First-principles data

Calculations on GaAl2Ge in R3m, #160 with PBEsol (remark: without LO-TO splitting) yield a top optical phonon of 273 cm-1. With LDA, we obtain for MgB2C2 in I4/mcm, #140 (remark: without LO-TO splitting) a top optical phonon of 1414 cm-1. Calculations on K2HfF4BrCl in Cm, #8 (pressure: 6 GPa) with r2SCAN yield a longest distance from K to its first shell of neighbours of 2.680 Å and a change in volume of -18.51 %. With PBEsol, we obtain for In2PSb in C2/m a lattice constant a of 6.831 Å, a lattice constant b of 3.941 Å, a lattice constant c of 7.423 Å, a density of 6.673 g/cm³, a mean distance to the nearest neighbour of 2.809 Å and a mean distance from P to its 6 nearest neighbours of 2.731 Å. In the lab, ZnAl2Se4 (I-4) shows a band gap of 3.52 eV (at 13 K, by optical spectroscopy, on a single crystal). With MN15-L, we obtain for zinc aluminum selenide in I-42m, #121 ((110) biaxial strain, ε = -2%) a theoretical band gap of 2.6 eV. With evGW0@r²SCAN, we obtain for CdZn2HgSTe3 in Amm2 a theoretical band gap of 1.0 eV. Calculations on InGaB2N4 in I-42m, #121 with WC yield a hole mass (harmonic mean over directions) of 0.483 m_e. With r2SCAN, we obtain for ZnGaAsS in R3m, #160 an energy of formation of -0.7 eV/atom.